{"formula": "Mo2TiSe6", "sg": "P-31m", "case": "on the lattice of Zr2TiSe6", "xc": "LDA", "density of states within about 0.2 eV of the Fermi level [states/eV per atom]": 0.941, "spin polarisation near the Fermi level [%]": -4.79, "largest spin moment on one atom [μB]": 0.219}
{"formula": "Na2ZnBr4", "sg": "Cmmm", "xc": "HSEsol", "computed band gap [eV]": 4.36}
{"formula": "Co3PtCu", "sg": "R3m", "case": "at 10 GPa", "xc": "EV93", "net magnetic moment [μB per atom]": 1.08}
{"formula": "K2CdGeSe3S", "sg": "P2", "xc": "r2SCAN", "volume [Å³ per atom]": 27.1}
{"formula": "Na2LiAg3C6", "sg": "R32", "xc": "LDA", "mean electron effective mass [electron masses]": 0.37}
{"formula": "Au3Ag4Cu2In3", "sg": "P3m1", "xc": "PET-MAD-S 1.6 (machine-learned potential)", "formation energy [eV per atom]": 0.06}
{"formula": "CdS", "sg": "P3m1", "case": "on the lattice of HgS", "xc": "HSE06", "computed band gap [eV]": 2.08, "lab value": "unstrained CdS (phase not stated): band gap = 2.42 eV (direct, bulk)"}
{"formula": "ZnTaNi2", "sg": "P4/mmm", "xc": "r2SCAN", "elastic constant C13 [GPa]": 164.3, "elastic constant C33 [GPa]": 234.3, "elastic constant C44 [GPa]": 123.9, "Poisson's ratio (Hill average)": 0.331, "longitudinal speed of sound in a polycrystal [km/s]": 4.955, "transverse speed of sound in a polycrystal [km/s]": 2.489}
{"formula": "CaZn2O3", "sg": "Pmmn", "xc": "r2SCAN", "remark": "doubtful", "hole mass (harmonic mean over directions) [m_e]": 1.341}
{"formula": "molybdenum(IV) selenide", "sg": "C2/m", "case": "at 1 GPa", "xc": "optPBE-vdW", "volume [Å³ per atom]": 21.4}
{"formula": "Ta4CrW3N4", "sg": "I4mm", "case": "-1.5% biaxial strain in the (001) plane", "xc": "MACE-MPA-0 (machine-learned potential)", "energy relative to the unstrained cell [meV/atom]": 9.002, "mean in-plane stress, positive in tension [GPa]": -7.956}
{"formula": "BaCuIn", "sg": "C2/m", "xc": "r2SCAN", "mean distance from the Cu site to its 4 nearest neighbours [Å]": 2.730}
{"formula": "ordered ZnSn0.5Si0.5As2", "sg": "Ama2", "xc": "SevenNet-0 (machine-learned potential)", "remark": "without LO-TO splitting", "highest zone-center phonon frequency [cm⁻¹]": 321}
{"formula": "carbon bisulfide", "sg": "P42/mnm", "xc": "vdW-DF2", "remark": "doubtful", "mean electron effective mass [electron masses]": 1.34}
{"formula": "SnGe2C3Si2", "sg": "P1", "case": "+1.2% biaxial strain in the (001) plane", "xc": "r2SCAN0", "computed band gap [eV]": 1.32}
{"formula": "TbPdAl5", "sg": "P4/mmm", "xc": "PBEsol", "density of states within about 0.2 eV of the Fermi level [states/eV per atom]": 1.262, "spin polarisation near the Fermi level [%]": -78.64, "shear modulus (Hill average) [GPa]": 65.63, "Young's modulus (Hill average) [GPa]": 160.0, "elastic constant C11 [GPa]": 200.2, "elastic constant C12 [GPa]": 26.07}
{"formula": "FeCoPd4Si10", "sg": "C2/m", "xc": "r2SCAN", "net magnetic moment [μB per atom]": 0.08}
{"formula": "Ag2SnSe3", "sg": "Cmc21", "case": "-3% biaxial strain in the (001) plane", "xc": "r2SCAN", "volume [Å³ per atom]": 27.0}
{"formula": "SiGe5", "sg": "P21/m", "xc": "PBEsol", "volume [Å³ per atom]": 22.4}
{"formula": "PbSn2HgTe4", "sg": "Imma", "case": "Imma order with 46% unlike pairs", "xc": "PET-OMat-S (machine-learned potential)", "formation energy [eV per atom]": -0.25}
{"formula": "Se2S", "sg": "C2", "xc": "r2SCAN+D3(BJ)", "bulk modulus [GPa]": 18}
{"formula": "SiGe3", "sg": "P3m1", "case": "-1.5% biaxial strain in the (0001) plane", "xc": "LDA", "volume [Å³ per atom]": 20.6}
{"formula": "K5VO5", "sg": "C2/c", "xc": "r2SCAN", "largest spin moment on one atom [μB]": 0.000}
{"formula": "Hg4Zn2S3Te3", "sg": "P3m1", "case": "at 1.5 GPa", "xc": "B3LYP", "computed smallest direct gap [eV]": 0.603}
{"formula": "FePd5Sb", "sg": "P4/mmm", "case": "-2.25% uniaxial strain along [110]", "xc": "mBEEF", "density of states within about 0.4 eV of the Fermi level [states/eV per atom]": 0.389, "largest spin moment on one atom [μB]": 3.574}
{"formula": "Ru4NiAl5", "sg": "C2/m", "case": "+1.5% uniaxial strain along [010]", "xc": "r2SCAN", "computed band gap [eV]": 0.00}
{"formula": "Mn5Ni", "sg": "P-62m", "xc": "HSE06", "volume [Å³ per atom]": 10.1}
{"formula": "ordered In0.8Ga0.2P0.8Sb0.2", "sg": "Imm2", "xc": "PBEsol", "formation energy [eV per atom]": -0.16}
{"formula": "ordered In0.2Al0.8P0.2As0.8", "sg": "R3m", "xc": "DD-RSH-CAM", "computed band gap [eV]": 1.65}
{"formula": "InGa6P4Sb3", "sg": "Cm", "xc": "r2SCAN", "onset of strong absorption (10 per μm) [eV]": 2.006, "reflectance at 589 nm [%]": 38.77, "refractive index at 589 nm": 4.214, "refractive index at 193 nm": 1.114, "extinction coefficient at 193 nm": 2.614}
{"formula": "Cu2As2O7", "sg": "C2/m", "case": "+0.8% uniaxial strain along [001]", "xc": "PBEsol", "volume [Å³ per atom]": 12.5, "lab value": "unstrained Cu2As2O7 (C2/c): volume = 12.40 Å³/atom (293 K, diffraction)"}
{"formula": "Y2CrTeO8", "sg": "Cmmm", "xc": "PBEsol", "density of states within about 0.4 eV of the Fermi level [states/eV per atom]": 0.234, "spin polarisation near the Fermi level [%]": 93.69, "largest spin moment on one atom [μB]": 1.982}